- hexagonal Ni₂SeS (P6̄m2): PBE density of states within about 0.2 eV of the Fermi level 0.663 states/eV per atom, mean Fermi velocity 3.597 10⁵ m/s
- cubic Ge₇C (P4̄3m): GFN1-xTB (tight binding) density of states within about 0.4 eV of the Fermi level 0.134 states/eV per atom, shear modulus (Hill average) 36.21 GPa, Young's modulus (Hill average) 94.96 GPa, highest zone-centre vibration of the computed cell 310.6 cm⁻¹, energy of mixing from C and Ge in the Fd-3m structure 428.7 meV/atom, Poisson's ratio (Hill average) 0.311
- orthorhombic TiMnZnPb (Pmm2): PET-OMat-S (machine-learned potential) (remark: without LO-TO splitting) highest zone-center phonon frequency 207 cm-1
- CsPbI₂Br perovskite (P4/mmm): PET-OMAD-S+D3(BJ) (machine-learned potential) volume 43.7 Å³/atom; vs measured: CsPbI2Br (P21/m): volume = 48.16 Å³/atom (295 K, diffraction)
- rhombohedral Mg₂SSe(112̄0) surface (R3̄m), 7.5 Å film: HSE06@PBE ionization energy 5.76 eV
- trigonal Ga₃Al₃As₃SbP₂ (P31m): r2SCAN lattice constant a 6.933 Å, lattice constant c 6.586 Å
- tetragonal Zr₃TiO₈ (I4̄2m), neutral interstitial oxygen (Oᵢ), 24-atom cell: PBEsol largest shift of a host atom 0.688 Å
- monoclinic FeCoNi₄B₆ (Cm): PBE mean distance from Co to its 7 nearest neighbours 2.130 Å, mean distance from Fe to its 7 nearest neighbours 2.131 Å
- monoclinic Ti₂WVO₈ (Cm): HSE06 calculated band gap 0.00 eV
- 2H-VS2 (P63/mmc), sheet, 4 layers: LDA (remark: doubtful) work function 6.31 eV
- orthorhombic BiSeI(010) surface (Pnma), 4.2 Å film: PBE+D3(BJ) (remark: doubtful: it includes the strain energy of another functional's geometry) surface energy 0.31 J/m2
- Zr2Ir (I4/mcm): PBEsol volume 19.7 Å³/atom
- Sc3InGa2N6 (Cm): BLYP mean electron effective mass 0.46 m_e
- fluorite-type CoSi₂(110) surface, 9.4 Å film: r2SCAN density of states within about 0.2 eV of the Fermi level 0.517 states/eV per atom
- hexagonal ZrN (P6₃/mmc): PBEsol (remark: doubtful) mean Fermi velocity 5.843 10⁵ m/s
- K2NiF4-type Sr₂VO₄(001) surface, 18.8 Å film: PBEsol surface energy 0.67 J/m2
- 1T-TiSe₂, two-dimensional crystal, 1 layer: PBEsol density of states within about 0.2 eV of the Fermi level 0.315 states/eV per atom
- Pb2SSe (R-3m), (11-20) surface, 8.6 Å film: PET-OMAD-S (machine-learned potential) surface energy 0.34 J/m2
- zinc-blende GaBi(110) surface, 6.7 Å film: PBEsol work function 4.31 eV
- tetragonal Ba₂LaCu₂TaO₈ (P4/mmm), neutral interstitial hydrogen (Hᵢ), 28-atom cell, from the pure elements: r2SCAN (remark: doubtful: it includes the strain energy of another functional's geometry) formation energy 3.46 eV
- monoclinic ZrHf₂C₃ (C2/m): PBE density of states within about 0.4 eV of the Fermi level 0.151 states/eV per atom
- ε-InSe (P-6m2), sheet, 3 layers: PBE+D3(BJ) mean distance to the nearest neighbour 2.661 Å, height between the outermost atoms 21.98 Å, mean spacing of the layers 8.302 Å
- HgGeNAs (P3m1), (11-20) surface, 5.8 Å film: TPSS ionization energy 4.80 eV
- CrMnAs₂, (010)-oriented film, about 12 Å thick (on the ordered crystal's own axes), with Mo for the outermost Cr: PBEsol work function 3.63 eV
- tetragonal CoCuAl₄ (P4/mmm), neutral aluminum antisite on the copper site (Al_Cu), 24-atom cell, from the pure elements: PBE (remark: doubtful: it includes the strain energy of another functional's geometry) formation energy 1.11 eV
- 2H-AlN(112̄0) surface, 9.3 Å film: PBE ionization energy 5.84 eV; vs measured: AlN (P63mc): ionisation energy = 9.5 eV (air-exposed epitaxial film, unchanged after sputter and anneal, synchrotron ARUPS)
- monoclinic Sn₂SSe₃ (P2/m): SCAN (remark: doubtful: it includes the strain energy of another functional's geometry) formation energy -0.37 eV/atom
- trigonal MgHg₂N₂ (P3̄m1), neutral nitrogen vacancy (V_N), 35-atom cell, from the pure elements: r2SCAN formation energy -3.11 eV
- rhombohedral Al₄Zr₂C₅ (R3̄m), cadmium dopant on an aluminum site (Cd_Al) (site 2 of 2), 25% Cd: r2SCAN density of states within about 0.4 eV of the Fermi level 0.330 states/eV per atom
- zinc-blende CdS: PET-MAD-S 1.6 (machine-learned potential) volume 25.4 Å³/atom; vs measured: volume = 24.81 Å³/atom (diffraction)
- Ru2Al3 (I4/mmm), (001) surface, 21.4 Å film: PBE (remark: doubtful) density of states within about 0.2 eV of the Fermi level 0.229 states/eV per atom
- rhombohedral GaBSb₂(112̄0) surface (R3m), 8.0 Å film: LDA (remark: doubtful: it includes the strain energy of another functional's geometry) surface energy 0.64 J/m2